HSE06@PBE predicts that InKClBr (P4mm, #99) (on the lattice of TlInClBr) has a computed lowest direct bandgap of 3.636 eV.
HSE06 gives zinc-blende ZnSe (F-43m) (on the lattice of MnSe) a computed lowest direct bandgap of 2.077 eV. In experiments on unstrained ZnSe (F-43m), the band gap is 2.8 eV (0 K).
HSE06@PBE gives AlIn$_{2}$As$_{3}$ (Pm, #6) a computed lowest direct bandgap of 0.975 eV.
LDA predicts that Ga$_{3}$InP$_{4}$ (P3m1, #156) (on the lattice of InGa3As4) has a computed lowest direct bandgap of 0.156 eV.
PBEsol predicts that Pb3Zr2TiO9 (Pm) has a computed lowest direct bandgap of 2.770 eV.
HSE06@PBE predicts that Ca$_{2}$BaPAs (P4mm, #99) (+1.6% biaxial strain in the (100) plane, other dimensions held) has a computed lowest direct bandgap of 2.375 eV.
LDA predicts that MgHgSe2 (P-4m2) has a computed lowest direct bandgap of 0.548 eV.
HSE03 gives In$_{3}$PAs$_{2}$ (P3m1, #156) a computed lowest direct bandgap of 0.526 eV. As measured, In3PAs2 (alloy, F-43m) has a band gap of 0.7 eV (0 K, transmission edge and photoluminescence).